Simulation summary

compound & symmetry & system & functional & remark & result & experiment \\
\hline
orthorhombic Ca2Ga2O5 (calcium gallium oxide) & Ima2 & (001) in-plane biaxial strain of +2% & DFT-HSE06 & - & computed lowest direct band-gap energy E_dir 3.569 eV & - \\
hexagonal intermetallic CaRh5 & P6/mmm & - & LDA (VWN) & - & computed energy band gap 0.0 eV & - \\
MgHg2Be2S5 & I-4m2 & - & DFT-r2SCAN & - & computed lowest direct band-gap energy E_dir 1.714 eV & - \\
monoclinic Pd8Ge2Bi & C2/m & - & r2SCAN+SOC & doubtful: it includes the strain energy of another functional's geometry & E_f -0.4 eV atom⁻¹ & - \\
orthorhombic intermetallic Ba2SnBi2 & Immm & - & MACE-MPA-0 (machine-learned potential) & - & arithmetic mean of the Voigt and Reuss shear moduli 13.49 GPa; Hill-averaged Young's modulus 35.46 GPa; polycrystalline Poisson's ratio ν (Hill average) 0.315; aggregate compressional wave velocity VP 2.668 km s⁻¹; transverse sound velocity vt of the polycrystalline aggregate 1.387 km s⁻¹; Debye temperature ΘD from the average sound velocity 136.9 K & - \\
AgPbSeF & P4/nmm & +2% biaxial strain in the (001) plane & PET-OMAD-S (machine-learned potential) & - & volume per atom 20 Å3/atom & - \\
rhombohedral ordered Mg0.25Cd0.75S0.5Se0.5 & R3m & (0001) in-plane biaxial strain of +3% & DFT-HSE06 & - & lattice strain Δd/d0 of the (0001) planes -2.372 % & - \\
1T-TiS2 & - & - & RPA@r2SCAN & - & E_f -1.5 eV atom⁻¹ & formation enthalpy = -407 kJ/mol (powder, thermochemical tables of Kubaschewski et al.) \\
wilkmanite (Ni3Se4) & - & - & DFT-r2SCAN & - & volume per atom 17 Å3/atom & volume = 16.79 Å³/atom (diffraction) \\
monoclinic C16H6S6 & C2/c & - & DFT (LDA) & - & computed energy band gap 1.5 eV & - \\
orthorhombic intermetallic Ta2Mn3Al & Cmmm & +2.4% biaxial strain in (001), no Poisson relaxation & DFT-PBEsol & - & DOS near EF (about ±0.2 eV) 0.740 states/eV per atom; spin polarization around the Fermi energy -78.18 %; maximum local spin moment 0.862 μ_B; average of the two in-plane principal stresses (tension taken as positive) 11.29 GPa & - \\
trigonal intermetallic Hf2Co3Zn & P-3m1 & - & DFT-r2SCAN & - & magnetic moment per atom 0.2 μ_B/atom & - \\
tetragonal intermetallic TiCoNi2Al4 & P4/mmm & - & PET-OMat-S (machine-learned potential) & - & minimum optical phonon frequency ω_min at the Γ point (imaginary modes negative) 95.52 cm^-1 & - \\
cubic La3Cu3Sb4 (lanthanum copper antimonide) & I-43d & at p = 4 GPa & DFT (LDA) & - & computed lowest direct band-gap energy E_dir 0.355 eV & - \\
ErPdBi & F-43m & - & DFT-r2SCAN & - & computed energy band gap 0.0 eV & - \\
ZrTe & F-43m & - & DFT-r2SCAN & - & volume per atom 34 Å3/atom & ZrTe (P-6m2): volume = 23.63 Å³/atom (diffraction) \\